Crystal, Space group, System, Functional, Remark, Result, observed
Hf3Sb, "I-4, #82", -, DFT-r2SCAN, -, formation energy -0.44 eV/atom, -
Zr6CoIn2, P-62m, -, DFT-r2SCAN, the magnetic order is undecided, largest atomic moment 0.14 μB; magnetisation 0.10 T; size of the spin polarisation at Fermi level 7 %, -
TeO3, "R-3c, #167", -, DFT-HSE06, -, static dielectric constant 11.9, -
Ag2CdSiTe4, I-42m, -, a search for surface states (r²SCAN+rVV10), -, calculated reach of empty surface states into the gap 0.00 eV; calculated reach of filled surface states into the gap 0.00 eV; calculated part of the gap that surface states fill 0.00 eV, -
TiPt7, "Fm-3m, #225", -, DFT-r2SCAN, -, density 19.29 g/cm³; energy above competing phases 96 meV/atom; cohesive energy 5.99 eV/atom; states at Fermi level 1.18 per eV per atom, -
Li(NH3)I, "Cmc2_1, #36", -, r²SCAN+rVV10, -, volume 15.8 Å³/atom, -
Rb3NaW2O8, "P-3m1, #164", -, r²SCAN+rVV10, -, bulk modulus 33 GPa, -
Tm2PdGe, "P2_1/m, #11", -, DFT-r2SCAN, -, shear modulus 49 GPa; Young's modulus 124 GPa, -
BaNiF6, "R-3m, #166", -, r²SCAN+U, -, density 4.78 g/cm³; energy above competing phases -99 meV/atom, -
NiGaCrO4, P4122, -, r²SCAN+U, -, shear modulus 90 GPa; Young's modulus 236 GPa, -
(10-10)-oriented Ba3SrTa2O9 surface, "P6_3/mmc, #194", -, DFT-r2SCAN, -, surface energy 0.92 J/m2, -
Pd6Te, "R-3m, #166", -, r²SCAN+rVV10, -, magnetic moment 0.00 μB/atom, -
Y3Rh7Ge4, C2/m, -, DFT-r2SCAN, -, density 9.00 g/cm³; energy above competing phases -12 meV/atom; cohesive energy 5.63 eV/atom; states at Fermi level 0.40 per eV per atom, -
YAg3Te3, R-3, -, DFT-r2SCAN, -, shear modulus 17 GPa; Young's modulus 45 GPa, -
K2MgTe2, Ibam, -, QSGW with the vertex, -, band gap by QSGW with the vertex 4.34 eV; least direct gap by QSGW with the vertex 4.44 eV, -
Hf6C5N, C2/m, dilute Mo solute, DFT-r2SCAN, -, heat of solution of Mo 0.48 eV; heat of solution of Mo at saturation 0.81 eV; change of volume by one atom of Mo -4.5 Å³, -
Mn3Ni, "P6_3/mmc, #194", -, DFT-r2SCAN, -, volume 13.0 Å³/atom, -
RbHCl2, I4/mcm, -, r²SCAN+rVV10, -, magnetic moment 0.00 μB/atom, -
Cr9CoB6, I4/m, -, DFT-r2SCAN, -, magnetic moment 0.00 μB/atom, -
K2AuBi, "Cmcm, #63", -, DFT-r2SCAN, -, magnetic moment 0.00 μB/atom, -
La4Ti3O12, "R-3, #148", -, r²SCAN+U, -, volume 12.3 Å³/atom, volume 12.33 Å³/atom (diffraction)
TaCd7Sn8Sb8As8, "P1, #1", -, DFT-HSE06, -, calculated band gap 0.00 eV, -
Pt2ZnAl, Fm-3m, (110) surface, DFT-r2SCAN, -, work function 4.99 eV, -
OsSbTe, "P2_1/c, #14", -, r²SCAN+rVV10, -, volume 22.2 Å³/atom, -
Y3InN2, P63/mmc, -, DFT-r2SCAN, -, density 5.98 g/cm³; energy above competing phases 49 meV/atom; cohesive energy 5.53 eV/atom; states at Fermi level 0.32 per eV per atom, -
FeCo6Ga5, "P-3m1, #164", -, DFT-r2SCAN, -, density 9.06 g/cm³; energy above competing phases 11 meV/atom; cohesive energy 4.13 eV/atom; states at Fermi level 0.24 per eV per atom, -
Ba4HfO6, "R-3c, #167", -, DFT-r2SCAN, -, magnetic moment 0.00 μB/atom, -
Ba2Zn6Ge3, "P-62m, #189", -, DFT-r2SCAN, -, density 6.22 g/cm³; energy above competing phases 39 meV/atom; cohesive energy 2.59 eV/atom; states at Fermi level 0.23 per eV per atom, -
Nb4GaC3, "P6_3/mmc, #194", -, DFT-r2SCAN, -, bulk modulus 231 GPa, -
(101)-oriented ZrOsSi surface, "Pnma, #62", -, the study of adsorption in HSE06 (starting from r²SCAN's structures), -, adsorption energy of H by HSE06 -1.289 eV, -
Ti4SiBi2, I4/mcm, -, DFT-r2SCAN, the magnetic order is undecided, magnetic moment 0.00 μB/atom, -
NiAsO3, "P1, #1", Cu at an interstitial site, DFT-r2SCAN, -, volume that one added Cu atom takes up 13.7 Å³; change of the cell's net moment with one Cu atom added 0.20 μB, -